At the G0W0@r²SCAN level, Bi2Se2S (Pnma) shows a computed E_g^G₀W₀ of 1.56 eV.

According to G0W0@r²SCAN, S2Sn (I-42d, no. 122) has a computed E_g^G₀W₀ of 3.17 eV. Experimentally, S2Sn (hexagonal, P-3m1) has a band gap of 2.3 eV.

According to G0W0@r²SCAN, HfGeTe4 (Cmc21) has a computed E_g^G₀W₀ of 0.76 eV. Experimentally, it has a band gap of 0.6 eV (UV-vis-NIR absorption).

At the G0W0@r²SCAN level, α-O8P2Sr3 (R-3m, no. 166) shows a computed E_g^G₀W₀ of 8.78 eV.

According to G0W0@r²SCAN, ZrSi2O6 (C2/c) has a computed E_g^G₀W₀ of 8.28 eV.

At the G0W0@r²SCAN level, As2HgO6 (P-31m, no. 162) shows a computed E_g^G₀W₀ of 3.12 eV.

According to G0W0@r²SCAN, LaO4TlZr (P4/nmm, no. 129) has a computed E_g^G₀W₀ of 3.45 eV.

At the G0W0@r²SCAN level, KPt2S3 (P-3m1, no. 164) shows a computed E_g^G₀W₀ of 2.24 eV.

According to G0W0@r²SCAN, AgGa5Se8 (P-42m, no. 111) has a computed E_g^G₀W₀ of 1.74 eV.

According to G0W0@r²SCAN, Ca2O4Si (Imma, no. 74) has a computed E_g^G₀W₀ of 7.07 eV.

According to G0W0@r²SCAN, Cd2GeO4 (Pnma) has a computed E_g^G₀W₀ of 3.62 eV. Experimentally, Cd2GeO4 (Pnma) has a band gap of 3.15 eV (indirect).

At the G0W0@r²SCAN level, InAl2N3 (Cmc21) shows a computed E_g^G₀W₀ of 3.94 eV.

At the G0W0@r²SCAN level, BaHfO6SnSr (F-43m, no. 216) shows a computed E_g^G₀W₀ of 6.51 eV.

According to G0W0@r²SCAN, O4SnZn2 (R-3, no. 148) has a computed E_g^G₀W₀ of 3.44 eV.

At the G0W0@r²SCAN level, pseudobrookite-type O5Sc2Ti shows a computed E_g^G₀W₀ of 5.39 eV.

According to G0W0@r²SCAN, In2Mg2S5 (P-3m1, no. 164) has a computed E_g^G₀W₀ of 2.61 eV.

At the G0W0@r²SCAN level, O4Pb3 (P42/mbc, no. 135) shows a computed E_g^G₀W₀ of 2.51 eV. Measurements on it find a band gap of 2.1 eV (diffuse reflectance spectroscopy).

At the G0W0@r²SCAN level, GeS2-II shows a computed E_g^G₀W₀ of 4.09 eV. Measurements on GeS2 (amorphous) find an optical gap of 3.15 eV.

According to G0W0@r²SCAN, GaLiPo2 (I-42d, no. 122) has a computed E_g^G₀W₀ of 1.69 eV.

According to G0W0@r²SCAN, AgGaTe3Zn (I-42d, no. 122) has a computed E_g^G₀W₀ of 1.51 eV.

At the G0W0@r²SCAN level, Ba2ZnSi2O7 (C2/c) shows a computed E_g^G₀W₀ of 7.11 eV.

At the G0W0@r²SCAN level, Ba4O10Zr3 (I4/mmm, no. 139) shows a computed E_g^G₀W₀ of 5.23 eV.

According to G0W0@r²SCAN, Pb2S6Si (Ibam, no. 72) has a computed E_g^G₀W₀ of 1.88 eV.

According to G0W0@r²SCAN, BO3Sb (C2/c, no. 15) has a computed E_g^G₀W₀ of 5.75 eV.